Simulation summary

Q: What does DFT-LDA give for Mn1 Ni1 P1 (space group P-62m) (biaxial ε∥ = -3.6%, (0001) plane)?
A: The net spin moment is 0.00 μB per atom.

Task: estimate the DFT-LDA result for Fe3Pt2Ni (space group P4/mmm) (remark: not the ground state).
Answer: net spin moment 1.66 μB per atom

Q: What does DFT (PBE) give for Mn1 S2 (space group Pnma)?
A: The net spin moment is 0.00 μB per atom.

Task: estimate the DFT (PBE) result for Ni4 Pd5 Ta2 Ti1 (space group I4/mmm).
Answer: net spin moment 0.00 μB per atom

Q: What does DFT (PBE) give for NiFe (space group P2/m) (+2.25% shear strain between [100] and [010])?
A: The net spin moment is 1.63 μB per atom.
Experimentally, unstrained NiFe (alloy, Fm-3m) has a saturation moment per atom of 1.64 μB (magnetic induction).

Q: What does r2SCAN meta-GGA give for Fe1 O6 Rb2 Se2 (space group R-3m)?
A: The net spin moment is 0.00 μB per atom.

Q: What does DFT (PBE) give for LiAg3Rh2O6 (space group C2/m) (+4.5% uniaxial strain along [001], other dimensions held) (remark: doubtful: the smearing may have much effect on the result)?
A: The net spin moment is 0.17 μB per atom.

Task: estimate the PW91+U result for La1 O2 Te1 Ti1 (space group P4/mmm).
Answer: net spin moment 0.12 μB per atom